First-principles data

tetragonal Cu₃MgPdV₃ (P4mm) by PET-MAD-S 1.6 (machine-learned potential) → minimum optical phonon frequency ω_min at the Γ point (imaginary modes negative) 112.9 cm^-1
trigonal Si₅Sn (P3m1), +2.4% biaxial strain in (0001), no Poisson relaxation by DFT (PBEsol) → minimum optical phonon frequency ω_min at the Γ point (imaginary modes negative) 65.16 cm^-1
Ba2RuNbO6 (P4/mmm) by MACE-MPA-0 (machine-learned potential) → minimum optical phonon frequency ω_min at the Γ point (imaginary modes negative) 87.15 cm^-1
monoclinic GeNi₄Si₃ (Pm) by GFN1-xTB (tight binding) (remark: doubtful: it relaxed to a cell whose proportions differ from the given one's by over 8%) → minimum optical phonon frequency ω_min at the Γ point (imaginary modes negative) 77.28 cm^-1
antiperovskite Ca₃OSn by DFT (LDA) → minimum optical phonon frequency ω_min at the Γ point (imaginary modes negative) 119.5 cm^-1
TaSTe, sheet, +4% biaxial strain in its plane by SevenNet-0 (machine-learned potential) → minimum optical phonon frequency ω_min at the Γ point (imaginary modes negative) 78.11 cm^-1
wurtzite GaN (P63mc), on the lattice of AlN by DFT (PBE) → minimum optical phonon frequency ω_min at the Γ point (imaginary modes negative) 130.3 cm^-1, mean high-frequency relative permittivity 5.459, long-wavelength refractive index n∞ averaged over polarisation directions 2.336, linear birefringence (e-ray index minus o-ray index) 0.019; vs expt.: unstrained GaN (wurtzite, P63mc): electronic permittivity = 5.4, refractive index = 2.4 (at 555 nm, 300 K)
wurtzite CdSe (P63mc), +2% uniaxial strain along [0001] by Stillinger-Weber (force field) → minimum optical phonon frequency ω_min at the Γ point (imaginary modes negative) 73.14 cm^-1
trigonal C₂PdRb₂ (P3̄m1) by DFT (PBEsol) → minimum optical phonon frequency ω_min at the Γ point (imaginary modes negative) 38.47 cm^-1, mean high-frequency relative permittivity 5.360, long-wavelength refractive index n∞ averaged over polarisation directions 2.315
hexagonal BaSi₂ (P6/mmm) by DFT (PBEsol) → minimum optical phonon frequency ω_min at the Γ point (imaginary modes negative) -82.39 cm^-1
EuSnN2 (P3m1) by MACE-MPA-0 (machine-learned potential) → minimum optical phonon frequency ω_min at the Γ point (imaginary modes negative) 67.77 cm^-1
MoS₂Se₂W, 2D sheet, +3.2% in-plane biaxial strain by DFT (PBE) → minimum optical phonon frequency ω_min at the Γ point (imaginary modes negative) 59.44 cm^-1
ScInO3 (R-3), -0.5% biaxial strain in the (0001) plane by DFT (PBEsol) → minimum optical phonon frequency ω_min at the Γ point (imaginary modes negative) 125.9 cm^-1, mean high-frequency relative permittivity 4.401, long-wavelength refractive index n∞ averaged over polarisation directions 2.098, linear birefringence (e-ray index minus o-ray index) -0.158
orthorhombic HfPtSi (Pnma) by PET-MAD-S 1.6 (machine-learned potential) → minimum optical phonon frequency ω_min at the Γ point (imaginary modes negative) 69.92 cm^-1
A15 AsV₃ (Pm3̄n) by DFT (PBEsol) → minimum optical phonon frequency ω_min at the Γ point (imaginary modes negative) 152.1 cm^-1
C, 2D sheet, +0.8% in-plane biaxial strain by DFT (PBEsol) → minimum optical phonon frequency ω_min at the Γ point (imaginary modes negative) 877.6 cm^-1
tetragonal AlCu₂Mo (P4/mmm) by MACE-MPA-0 (machine-learned potential) → minimum optical phonon frequency ω_min at the Γ point (imaginary modes negative) 125.5 cm^-1
trigonal BP₂Sc (P3m1) by DFT (LDA) → minimum optical phonon frequency ω_min at the Γ point (imaginary modes negative) -113.7 cm^-1
trigonal Mo₂W (P3̄m1), -1.5% [0001] uniaxial strain by DFT (PBEsol) → minimum optical phonon frequency ω_min at the Γ point (imaginary modes negative) 173.7 cm^-1
hcp Cd, pressurized to 2 GPa by PET-OMat-S (machine-learned potential) → minimum optical phonon frequency ω_min at the Γ point (imaginary modes negative) 50.15 cm^-1
IrCoNi2Si4 (Pm) by PET-OMat-S (machine-learned potential) → minimum optical phonon frequency ω_min at the Γ point (imaginary modes negative) 123.7 cm^-1
PbGeSiN4 (I212121) by PET-OMAD-S (machine-learned potential) → minimum optical phonon frequency ω_min at the Γ point (imaginary modes negative) 68.08 cm^-1
monoclinic Ag₃In₂Ni₃ (Pm) by PET-OMat-S (machine-learned potential) → minimum optical phonon frequency ω_min at the Γ point (imaginary modes negative) 63.24 cm^-1
monoclinic C₂N₄Ta₅W (Cm) by PET-OMat-S (machine-learned potential) → minimum optical phonon frequency ω_min at the Γ point (imaginary modes negative) 132.9 cm^-1
monoclinic Pb₄Se₃SnTe₂ (Cm) by DFT (PBE) → minimum optical phonon frequency ω_min at the Γ point (imaginary modes negative) -30.60 cm^-1
YAlO3 (R32) by DFT (PBEsol) → minimum optical phonon frequency ω_min at the Γ point (imaginary modes negative) 124.7 cm^-1, mean high-frequency relative permittivity 3.967, long-wavelength refractive index n∞ averaged over polarisation directions 1.992, linear birefringence (e-ray index minus o-ray index) -0.081; vs expt.: YAlO3 (Pnma): refractive index = 1.95, size of the birefringence = 0.017 (single crystal, at 589 nm); YAlO3 (orthorhombic distorted perovskite (Pbnm), Pnma): electronic permittivity = 3.677 (single crystal, along a, 300 K, spectroscopic ellipsometry)
hexagonal CuSi₃ (P6̄m2) by DFT (PBE) → minimum optical phonon frequency ω_min at the Γ point (imaginary modes negative) -94.10 cm^-1
hexagonal BaS (P6₃/mmc), initially wurtzite by DFT (LDA) → minimum optical phonon frequency ω_min at the Γ point (imaginary modes negative) 60.91 cm^-1, mean high-frequency relative permittivity 4.075, long-wavelength refractive index n∞ averaged over polarisation directions 2.019, linear birefringence (e-ray index minus o-ray index) 0.128; vs expt.: BaS (Fm-3m): refractive index = 2.16 (at 590 nm); BaS (rock-salt, Fm-3m): electronic permittivity = 4.64
rhombohedral AlLaO₃ by DFT (PBEsol) → minimum optical phonon frequency ω_min at the Γ point (imaginary modes negative) 27.51 cm^-1, mean high-frequency relative permittivity 4.755, long-wavelength refractive index n∞ averaged over polarisation directions 2.181, linear birefringence (e-ray index minus o-ray index) -0.018; vs expt.: electronic permittivity = 4.51 (perovskite, single crystal, FTIR reflectivity with factorized TO-LO fit), refractive index = 2 (at 1240 nm, spectroscopic ellipsometry)
rhombohedral BiFe₂O₆Ru (R3) by PET-OMat-S (machine-learned potential) → minimum optical phonon frequency ω_min at the Γ point (imaginary modes negative) 105.6 cm^-1
wurtzite MgO (P63mc), -1.5% biaxial strain in the (11-20) plane by MACE-MPA-0 (machine-learned potential) → minimum optical phonon frequency ω_min at the Γ point (imaginary modes negative) 180.4 cm^-1
tetra-auricupride (AuCu), -1% (001) biaxial strain by DFT (LDA) → minimum optical phonon frequency ω_min at the Γ point (imaginary modes negative) 143.2 cm^-1